SnPb2Sb2Te6 [R3m] was studied in r2SCAN meta-GGA, where its computed band gap Eg equals 0.00 eV.
Lu4S5O [Cm] was studied in HSE06@PBE, where its computed band gap Eg equals 2.87 eV.
ordered WS1.5Se0.5 [P3m1] (+0.5% (0001) biaxial strain) was studied in GW (G0W0 from PBE) (remark: doubtful), where its computed band gap Eg equals 1.28 eV.
Cd4Ga2O7 [P63/mmc] was studied in r2SCAN meta-GGA, where its computed band gap Eg equals 0.00 eV.
ordered In0.5Al1.5O3 [R3] (+2% (0001) biaxial strain) was studied in DFT-LDA, where its computed band gap Eg equals 3.57 eV.
Within HSE06@PBE, Ca3F2Br4 [I4/mmm] is found to have a computed band gap Eg of 5.31 eV.
Within SCAN, SeO2 [P43212] is found to have a computed band gap Eg of 2.80 eV.
Si5GeN8 [Pm] (+2.4% uniaxial strain along [010], other dimensions held) was studied in DFT (PBEsol), where its computed band gap Eg equals 3.57 eV.
PbSrHfSnO6 [Pmmm] was studied in HSE06@PBE, where its computed band gap Eg equals 4.63 eV.
ordered MgPb2S2.5Se0.5 [P3m1] (in the unit cell of Mg2Cd4S5Se) was studied in HSE06@PBE, where its computed band gap Eg equals 1.04 eV.
Within AM05, ZrSiC2 [P3m1] is found to have a computed band gap Eg of 0.82 eV.
YScB2O6 [R-3] (+3% (0001) biaxial strain, out-of-plane dimension fixed) was studied in HSE03, where its computed band gap Eg equals 5.94 eV.
Within DFT (PBEsol), Li7TaO6 [R3] (+1% (0001) biaxial strain) is found to have a computed band gap Eg of 4.33 eV.
SnSe2 [Ibam] (+0.5% uniaxial strain along [100]) was studied in r²SCAN+D3(BJ), where its computed band gap Eg equals 1.60 eV. Experiment gives unstrained SnSe2 (1T layered hexagonal (trigonal), P-3m1) a band gap of 1.21 eV (77.6 K, scanning tunneling spectroscopy).
YGaAl2N4 [P3m1] (-3% uniaxial strain along [0001], other dimensions held) was studied in HSEsol, where its computed band gap Eg equals 3.20 eV.
ScAgO2 [P63/mmc] was studied in DFT-LDA, where its computed band gap Eg equals 2.11 eV. Experiment gives ScAgO2 (R-3m) an optical gap of 3.8 eV (powder, diffuse reflectance).
Within RPBE, BaAl2ZrO6 [R32] (at 4 gigapascals) is found to have a computed band gap Eg of 3.12 eV.
Within PBE0@PBE, alpha-lead(II) oxide (+1.5% (001) biaxial strain) is found to have a computed band gap Eg of 2.83 eV. When unstrained PbO (tetragonal, P4/nmm) is measured, the band gap is 1.9 eV (indirect).
Within DFT-LDA, TiTa2Nb2Ru5 [P4/mmm] (at 7.5 GPa) is found to have a computed band gap Eg of 0.00 eV.
CuScNF [P3m1] was studied in DFT (PBEsol), where its computed band gap Eg equals 0.81 eV.
Within HSEsol, Li6S2HI [C2] is found to have a computed band gap Eg of 3.94 eV.
Within TPSS, Pb6O [P-31c] is found to have a computed band gap Eg of 0.00 eV.
Within LAK, willemite-II silicon nitride is found to have a computed band gap Eg of 5.10 eV. As measured, Si3N4 (amorphous) has a band gap of 5.0 eV (298 K).
beta-yttrium disilicate was studied in B3LYP, where its computed band gap Eg equals 6.86 eV.
Within HSE06@PBE, ordered Mg0.25Zn0.75Te [I-42m] is found to have a computed band gap Eg of 2.34 eV. Experimentally, Mg0.25Zn0.75Te (alloy, F-43m) has a band gap of 2.4 eV (UV-vis-NIR transmittance).
Within HSE06 hybrid DFT, cubic CsO4Cl is found to have a computed band gap Eg of 7.09 eV.
hexagonal yttrium oxide [P-3m1] (+4.5% shear deformation between [11-20] and [0001]) was studied in HSE06@PBE, where its computed band gap Eg equals 5.93 eV. As measured, unstrained Y2O3 (Ia-3) has a band gap of 5.6 eV (approximate).
tetragonal germanium dioxide (+1.5% (001) biaxial strain) was studied in HSE06 hybrid DFT, where its computed band gap Eg equals 2.61 eV. When unstrained GeO2 (rutile, P42/mnm) is measured, the band gap is 4.68 eV.
ordered Si0.25Ge0.75O2 [Cmmm] was studied in mBJ, where its computed band gap Eg equals 3.85 eV.
A two-dimensional crystal of MoSSe was studied in DFT (PBEsol), where its computed band gap Eg equals 1.71 eV.
ordered Cd0.5Hg0.5Se0.25Te0.75 [Cm] was studied in DFT (PBE), where its computed band gap Eg equals 0.00 eV.
Within DFT (PBE), AgSbHf2O6 [R3] is found to have a computed band gap Eg of 2.86 eV.